First-principles data

| Compound | Symmetry | System | experiment | Functional | Remark | Result |
|---|---|---|---|---|---|---|
| GaAlO$_3$ | R3c | +1.6% axial strain in the [0001] direction | - | PBEsol | - | mean transverse strain -0.321 % |
| Al$_3$BP$_4$ | R3m | - | - | GFN1-xTB (tight binding) | - | volume 19 Å³ per atom |
| CeAuSn | P6$_3$mc | -1% axial strain in the [0001] direction | unstrained CeAuSn (P63mc): volume = 24.89 Å³/atom (diffraction) | PBEsol | - | volume 24 Å³ per atom |
| Co$_4$Ni$_3$Cu | Pmmm | 6 GPa | - | r²SCAN | - | density of states within about 0.2 eV of the Fermi level 0.685 states/eV per atom; spin polarisation near the Fermi level -60.32 %; largest spin moment on one atom 1.910 μB |
| TiZr$_2$TaSe$_8$ | C2/m | biaxially strained by +1.5% in the (100) plane, cell otherwise fixed | - | PBEsol | doubtful: the average over energy may be far from the value at the Fermi level itself, and can even change the other way | density of states within about 0.4 eV of the Fermi level 0.361 states/eV per atom |
| PdP$_2$ | C2/c | - | band gap = 0.65 eV | PBE0 | - | theoretical band gap 1.5 eV |
| YGaAl$_4$N$_6$ | Cm | +1.5% biaxial strain parallel to (100) | - | GLLB-SC | - | electron effective mass 0.29 electron masses |
| Al$_8$BC$_5$ | R-3m | -1.6% axial strain in the [0001] direction | - | PBEsol | - | energy relative to the unstrained cell 2.616 meV/atom; uniaxial stress, positive in tension -4.303 GPa |
| half-Heusler ZrPtSn | - | - | - | LDA | - | electron effective mass 0.85 electron masses |
| Hf$_3$Pd$_2$Si$_3$ | Cmcm | - | - | PBE | - | formation energy -0.9 eV per atom |
| Cu2NF | P-4m2 | +3.6% uniaxial strain along [110] | - | PBE | - | lattice constant a 2.954 Å; lattice constant c 5.588 Å; density 5.465 g/cm³; mean distance to the nearest neighbour 1.963 Å; shortest distance from N to its first shell of neighbours 1.887 Å; longest distance from N to its first shell of neighbours 1.887 Å |
| Fe3Co2Ni | P2/m | +2% biaxial strain in the (100) plane | - | PBE | - | magnetic moment 2.1 μB per atom |
| O3-NaScO$_2$ | R-3m | +3% biaxial strain parallel to (0001) | - | rev-vdW-DF2 | - | energy relative to the unstrained cell 19.89 meV/atom; mean in-plane stress, positive in tension 8.669 GPa |
| TiSnS$_2$Se$_2$ | P-6m2 | 6 GPa | - | PBE+D3(BJ) | - | density of states at the Fermi level 0.393 states/eV per atom |
| Cs$_2$AgBiBr$_6$ double perovskite | - | -2.4% biaxial strain parallel to (001) | - | PBEsol | - | energy relative to the unstrained cell 7.499 meV/atom; mean in-plane stress, positive in tension -1.520 GPa |
| Ge2C | Imm2 | - | - | LDA | - | density of states within about 0.2 eV of the Fermi level 0.066 states/eV per atom |